Simulation summary

UCu₂Si₂ (space group P4/nmm) / OFR2 / density of states N(E) averaged over approximately EF ± 0.2 eV: 0.814 states/eV per atom / spin polarization near the Fermi level: 59.47 % / maximum atom-resolved spin moment: 2.082 μB; vs measured: UCu2Si2 (I4/mmm): ordered moment 2 μB (for U, neutron powder diffraction)
Cr₂Cu₃Ge (space group P6₃/mmc) / WC (remark: not the ground state) / average volume per atom: 13.2 Å3/atom
Li₂InGaSe₄ (space group I4̄2m) / SOGGA / formation energy from the elements: -0.71 eV/atom
CsAlAsH (space group P3m1), +1.6% biaxial strain in the (0001) plane / DFT-r2SCAN / average volume per atom: 25.3 Å3/atom
Nb₂GeSe₂ (space group R3̄m) / rev-vdW-DF2 / density of states N(E) averaged over approximately EF ± 0.2 eV: 0.571 states/eV per atom
Ta2Cr3 (space group I4/mmm) / MS-B86bl / density of states N(E) averaged over approximately EF ± 0.2 eV: 0.694 states/eV per atom
MnAlSn (space group P4/nmm) / DFT-PBEsol (remark: without LO-TO splitting) / highest phonon wavenumber at q = 0 (without LO–TO splitting): 310 cm^-1
cadmium diphosphide (CdP₂) (space group Pna2₁), biaxially strained by +1% in the (100) plane / GLLB-SC / average electron effective mass: 0.56 m_e
magnesium gallium selenide (MgGa₂Se₄) (space group P4̄2m) / DFT-PBEsol (remark: doubtful) / static relative permittivity: 10.1
ScPt₂Co (space group P4/mmm) / SevenNet-l3i5 (machine-learned potential) / bulk modulus: 191 GPa
C₂₃H₆F₁₀O₂S₂ (space group P1̄), under 1 GPa / r2SCAN+D3(BJ) (remark: doubtful: the cell isn't fully relaxed) / average volume per atom: 10.7 Å3/atom; vs measured: C23H6F10O2S2 (P-1) at ambient pressure: volume 12.06 Å³/atom (293 K, diffraction)
CaPdCuGa₂ (space group I4̄m2), under 2.5 GPa / DFT-HSE06 / calculated band gap: 0.00 eV
Sc₄In₃N₇ (space group I4/mmm) / mBEEF / harmonic average of the effective mass of holes over crystal directions: 0.505 m_e / median optical transition energy: 5.527 eV
alpha′-Ag3In (space group Pm-3m), +3.6% uniaxial strain along [111] / PET-OMat-S (machine-learned potential) / average volume per atom: 19.3 Å3/atom; vs measured: unstrained Ag3In (Pm-3m): volume 17.79 Å³/atom (diffraction)
Ba₂Pt₄CuGe₃ (space group P4̄m2) / DFT-PBEsol / formation energy from the elements: -0.67 eV/atom
scheelite-type calcium molybdate (space group I4₁/a) / DFT-HSE06 / calculated minimum direct energy gap: 4.864 eV; vs measured: band gap 3.79 eV (tetragonal scheelite, powder, UV-vis diffuse reflectance)